{"formula": "half-Heusler MgAuSn", "sg": "F-43m, no. 216", "xc": "r2SCAN", "DOS near EF (about ±0.2 eV) [states/eV per atom]": 0.336, "Fermi velocity averaged over the Fermi surface [10⁵ m/s]": 10.36}
{"formula": "Ba₂CaTa₂O₈", "sg": "R-3m, no. 166", "xc": "PBEsol", "remark": "doubtful: the cell and its end members may not have kept one structure", "energy of mixing ΔE_mix (reference states: Ba₃Ta₂O₈ and Ca₃Ta₂O₈, both in space group R-3m) [meV per atom]": 50.01}
{"formula": "Ta₂AlCo₅", "sg": "C222, no. 21", "case": "+2.4% uniaxial strain along [100], other dimensions held", "xc": "EAM (force field)", "minimum optical phonon frequency ω_min at the Γ point (imaginary modes negative) [cm^-1]": 57.74}
{"formula": "BeHg₂Zn₂Se₅", "sg": "I-4m2, no. 119", "case": "+1.2% uniaxial strain along [100]", "xc": "HSE06", "minimum optical phonon frequency ω_min at the Γ point (imaginary modes negative) [cm^-1]": 27.13}
{"formula": "Zn₂SiGeSe₆", "sg": "R3, no. 146", "case": "+1.5% uniaxial strain along [0001]", "xc": "r2SCAN+rVV10", "theoretical minimum vertical band gap [eV]": 0.691}
{"formula": "B₂CS", "sg": "I-42d, no. 122", "xc": "SevenNet-l3i5 (machine-learned potential)", "mean atomic volume [Å3/atom]": 9}
{"formula": "MoAs₂", "sg": "C2/m, no. 12", "case": "+6.75% shear strain between [001] and [010]", "xc": "vdW-DF3-opt1", "DOS near EF (about ±0.2 eV) [states/eV per atom]": 0.354, "strain energy [meV per atom]": 17.42, "shear stress [GPa]": 4.824}
{"formula": "Ga₂Al₂PSb₃", "sg": "Pmm2, no. 25", "xc": "PET-MAD-S 1.6 (machine-learned potential)", "compression modulus [GPa]": 55}
{"formula": "Sr₂Ag₂PAs", "sg": "P-6m2, no. 187", "case": "at 4 GPa", "xc": "r2SCAN", "mean atomic volume [Å3/atom]": 23}
{"formula": "ordered In₀.₂₅Ga₀.₇₅N", "sg": "P-4m2, no. 115", "xc": "HSE06", "theoretical minimum vertical band gap [eV]": 2.048, "measured": "In0.25Ga0.75N (alloy, wurtzite, P63mc): band gap = 2.71 eV (film, spectroscopic ellipsometry)"}
{"formula": "NbPdGe", "sg": "I4mm, no. 107", "xc": "SevenNet-l3i5 (machine-learned potential)", "remark": "doubtful: it relaxed to a cell whose proportions differ from the given one's by over 8%", "elastic modulus C44 [GPa]": 46.64, "polycrystalline Poisson's ratio ν (Hill average)": 0.434, "longitudinal sound velocity vl (polycrystalline) [km s⁻¹]": 4.643, "polycrystalline transverse sound velocity [km s⁻¹]": 1.581, "θD from the mean sound velocity [K]": 211.6}
{"formula": "Rb₄HCl₂Br", "sg": "P2/m, no. 10", "xc": "PET-OMAD-S+D3(BJ) (machine-learned potential)", "mean atomic volume [Å3/atom]": 33}
{"formula": "AgCd2GaSe2S2", "sg": "Fmm2", "xc": "MACE-MPA-0 (machine-learned potential)", "E_form [eV atom⁻¹]": -0.6}
{"formula": "TiNiCuAl", "sg": "P6₃mc, no. 186", "xc": "LDA", "DOS near EF (about ±0.2 eV) [states/eV per atom]": 0.565}
{"formula": "Li₂HgSiSe₂Te₂", "sg": "Fmm2, no. 42", "case": "+3.6% shear strain between [010] and [100]", "xc": "PBEsol+D3(BJ)", "strain energy [meV per atom]": 0.861, "shear stress [GPa]": 0.301}
{"formula": "Ti₂InAlC", "sg": "P4/mmm, no. 123", "case": "on the lattice of Sc2InAlC", "xc": "rMS-RPBEl", "DOS near EF (about ±0.2 eV) [states/eV per atom]": 0.957}